First-principles data

- AuAg2In (P-6m2): AM05 (remark: doubtful: it includes the strain energy of another functional's geometry) formation energy 0.01 eV/atom
- half-Heusler TiCoSb (F-43m), +2.4% biaxial strain in the (001) plane, other dimensions held: DFT (PBEsol) (remark: without LO-TO splitting) highest zone-center phonon 247 cm-1 [measured: unstrained TiCoSb (half-Heusler, F-43m): highest zone-centre phonon = 264 cm⁻¹ (300 K, Raman spectroscopy)]
- zircon-type LuVO4 (I41/amd), at 3 GPa: DFT (PBEsol) bulk modulus 162 GPa [measured: LuVO4 (I41/amd): bulk modulus = 147 GPa (powder, high-pressure X-ray diffraction in methanol-ethanol)]
- fcc Au: SevenNet-l3i5 (machine-learned potential) shear modulus (Hill average) 9.85 GPa, Young's modulus (Hill average) 28.87 GPa, elastic constant C11 154.2 GPa, elastic constant C12 131.5 GPa, elastic constant C44 8.96 GPa, Poisson's ratio (Hill average) 0.465 [measured: shear modulus = 28.5 GPa (polycrystal, hard-drawn), Young's modulus = 79 GPa, C11 = 189 GPa (fcc), C12 = 169.7 GPa (single crystal, 0 K), C44 = 42 GPa (fcc, 298 K), Poisson's ratio = 0.44 (293 K)]
- tetragonal IrRhAl$_2$ (P4/mmm, #123), 2 + 2 superlattice: DFT (PBEsol) resistivity from phonons at 300 K (in the basal plane) 4.863 μΩ cm, resistivity from phonons at 300 K (along c) 4.849 μΩ cm, electron-phonon coupling constant λ 0.103, electrons' mean free path at 300 K 70.54 nm
- ZrNbMoC2 (R3m): DFT (PBEsol) lowest optical phonon at the zone centre (negative if imaginary) 130.4 cm⁻¹, resistivity from phonons at 300 K (in the basal plane) 23.86 μΩ cm, resistivity from phonons at 300 K (along c) 24.73 μΩ cm, electron-phonon coupling constant λ 0.350, electrons' mean free path at 300 K 7.741 nm
- Hf3TiC4 (Pm-3m): PET-OMAD-S (machine-learned potential) transverse speed of sound in a polycrystal 3.765 km/s, elastic Debye temperature 545.9 K
- hexagonal TaVMoP$_3$ (P$\bar{6}$, #174): PET-OMAD-S (machine-learned potential) elastic constant C44 190.8 GPa, Poisson's ratio (Hill average) 0.245, longitudinal speed of sound in a polycrystal 6.603 km/s, transverse speed of sound in a polycrystal 3.839 km/s, elastic Debye temperature 524.5 K